DFT results

| Crystal | Space group | Case | lab value | Method | Remark | Result |
|---|---|---|---|---|---|---|
| HfV₃S₄O₄ | Cmmm | constrained to the HfW₃S₄O₄ lattice | - | GGA-PBE | - | net magnetic moment μ 0.24 Bohr magnetons per atom |
| elemental silicon-III | - | +3% (001) biaxial strain | - | SCC-DFTB (tight binding) | - | frequency of the lowest Γ-point optical mode (negative values denote imaginary frequencies) 173.0 cm-1 |
| TiBiFe₂O₆ | R3 | under an applied pressure of 1.5 GPa | - | GGA-PBEsol | not the ground state | density of states within about 0.2 eV of the Fermi energy 0.571 states/eV per atom; spin polarisation in the vicinity of the Fermi level -98.12 %; maximum local spin moment 3.495 μB |
| AgInGe₂O₆ | R-3 | - | - | SCAN | doubtful: it includes the strain energy of another functional's geometry | E_f -1.46 eV per atom |
| Cu₃Al₃N₂F₆ | P-4m2 | under an applied pressure of 4 GPa | - | GGA-PBE | doubtful: the gap is so narrow that the bands may be crossed or inverted | calculated electronic band gap 0.13 eV |
| wurtzite magnesium monoxide | P6₃mc | constrained to the ZnO lattice | unstrained MgO (Fm-3m): bulk modulus = 159.9 GPa | PET-MAD-S 1.6 (machine-learned potential) | - | compression modulus 124 GPa |
| Mg₄Zn₃O₇ | R-3m | ordered R-3m structure with 14% unlike-atom pairs | - | GGA-PBEsol | - | E_f -2.21 eV per atom |
| NaLiTa₂O₆ | R3 | - | - | SevenNet-l3i5 (machine-learned potential) | - | compression modulus 81 GPa |
| Ti | Im-3m | - | volume = 17.68 Å³/atom (298 K, diffraction) | DFT-LDA | - | mean atomic volume 16.0 A^3/atom |
| Mo2SSe3 | - | sheet | - | r²SCAN | - | electron band mass 0.49 m₀ |
| K2ZrMoO6 | P4/mmm | - | - | GGA-PBE | - | density of states within about 0.2 eV of the Fermi energy 0.113 states/eV per atom |
| Li2TaNbO6 | R-3 | - | - | GGA-PBE | - | harmonic mean of the directional hole effective masses 1.744 m₀ |